Computed values

tantalum disilicide in Fddd by HSE06 -> mean atomic volume 14.5 A^3/atom; vs measured: TaSi2 (P6422): volume 14.47 Å³/atom (diffraction)
TaOF₂ in P4/mmm by PBEsol -> mean atomic volume 15.9 A^3/atom
IrRhCo₈ in P2₁/m, 2 + 2 superlattice by PET-OMat-S (machine-learned potential) -> mean atomic volume 11.7 A^3/atom
Co₂NiCuAl₂In₂ in Pm, 2 + 2 superlattice by PBEsol -> mean atomic volume 13.5 A^3/atom
Pt₂CuAl₃ in Cmmm by PBEsol -> mean atomic volume 13.9 A^3/atom
La2Rh2Pd2BiSbAs2 in P4mm, 1 + 1 superlattice by PBEsol -> mean atomic volume 20.6 A^3/atom
LaCoGe3 in I4mm by PBEsol -> mean atomic volume 18.1 A^3/atom; vs measured: volume 18.67 Å³/atom (diffraction)
Cs₂TeSeS₄ in P1 by HSE06 -> mean atomic volume 35.5 A^3/atom
Mo₂SiP in Pmc2₁, 1 + 1 superlattice by HSE06 -> mean atomic volume 14.4 A^3/atom
HfTaW2Si2 in Fmm2 by r2SCAN -> mean atomic volume 15.6 A^3/atom
Ni₂MnFe in Pmma, 2 + 2 superlattice by PET-OMat-S (machine-learned potential) (remark: not the ground state; doubtful: it relaxed to a cell whose proportions differ from the given one's by over 8%) -> mean atomic volume 11.7 A^3/atom
Ti₂Si in I4/mcm by r2SCAN -> mean atomic volume 15.4 A^3/atom
Mn₂Ir₅Rh₅ in Pmma, 2 + 2 superlattice by PBEsol -> mean atomic volume 13.5 A^3/atom
Ca2PtRhSi2 in P-4m2, 1 + 1 superlattice by PBEsol -> mean atomic volume 19.3 A^3/atom
TaWAs₂ in P2₁/c, 2 + 2 superlattice by PET-OMat-S (machine-learned potential) -> mean atomic volume 17.3 A^3/atom
AgAuAl₂ in P-1, 2 + 2 superlattice by HSE06 -> mean atomic volume 17.0 A^3/atom
lead monotelluride in P6₃/mmc by PET-MAD-S 1.6 (machine-learned potential) -> mean atomic volume 35.5 A^3/atom; vs measured: PbTe (Fm-3m): volume 33.60 Å³/atom (diffraction)
PtCu₃ in R-3m by PBEsol -> mean atomic volume 12.5 A^3/atom
Sr₂CuBi in Fm-3m by HSE06 -> mean atomic volume 31.8 A^3/atom
delta′-niobium(III) nitride in P6₃/mmc by r2SCAN -> mean atomic volume 10.7 A^3/atom; vs measured: volume 10.55 Å³/atom (diffraction)
indium mononitride in P4₂/mnm by PBEsol -> mean atomic volume 16.2 A^3/atom; vs measured: InN (P63mc): volume 15.39 Å³/atom (diffraction)
Zr₄In₂AlGa in Cmmm, 2 + 2 superlattice by MACE-MPA-0 (machine-learned potential) -> mean atomic volume 20.7 A^3/atom
Fe₃Pd₂Pt₂Ni in P4/nmm, 2 + 2 superlattice by PBEsol -> mean atomic volume 13.2 A^3/atom
Cu₃AsSe₄ in P-43m by PBEsol -> mean atomic volume 21.2 A^3/atom